Calculated properties

A Cr atom occupying a vanadium lattice site in tetragonal lanthanum vanadate (in the growth limit that most favours this defect) was studied in r2SCAN with HSE06 band edges, where its formation energy with Fermi level at valence band top (charge +1) equals -2.89 eV, its formation energy with Fermi level at valence band top (charge 0) equals 0.03 eV and its formation energy with Fermi level at valence band top (charge -1) equals 3.44 eV.

Within HSE06 hybrid DFT, N on As's site in B6As in R-3m is found to have a transition level above valence band (0/-1) of 2.45 eV, a transition level below conduction band (0/-1) of 0.95 eV, a transition level above valence band (-1/-2) of 3.27 eV and a transition level below conduction band (-1/-2) of 0.14 eV.

Within r2SCAN meta-GGA, the 197Au nuclear gamma resonance (NGR) spectrum of Mg3Ag3Au2 in Pmmm, #47 is found to have a quadrupole splitting (Au) of -0.64 mm/s, a field gradient Vzz (Au) of -5.83 ×10²¹ V/m² and a field gradient's asymmetry (Au) of 0.43.

Within rVV10, Reuss's bound, as under hydrostatic pressure, α-germanium telluride in R3m, #160 is found to have a bulk modulus of 32 GPa. Experimentally, it has a bulk modulus of 38.7 GPa (rhombohedral, ceramic, 300 K, derived from ultrasonic sound velocities).

Within r2SCAN meta-GGA, CaAu4Al2 in I4/mmm, #139 is found to have a field gradient Vzz (Au) of 16.2 ×10²¹ V/m² and a field gradient's asymmetry (Au) of 0.32.

Ni2PtAl in I-4m2 was studied in r2SCAN + SOC, where its magnetic anisotropy constant equals 2.56 MJ/m³, its magnetic anisotropy energy equals 0.40 meV per magnetic atom, its magnetic anisotropy field equals 28 T, its magnetic hardness parameter equals 7.74 and its bound on the energy product equals 11 kJ/m³.

Within r2SCAN meta-GGA, ScHf2Ir9 in P4/mmm, #123 is found to have a quadrupole coupling size (Hf) of 49.2 MHz and a highest NQR line (Hf) of 10.5 MHz.

The 197Au nuclear gamma resonance (NGR) spectrum of Cu2AuAlSe4 in I-42m, #121 was studied in r2SCAN meta-GGA, where its quadrupole splitting (Au) equals 0.39 mm/s, its field gradient Vzz (Au) equals 3.66 ×10²¹ V/m² and its field gradient's asymmetry (Au) equals 0.00.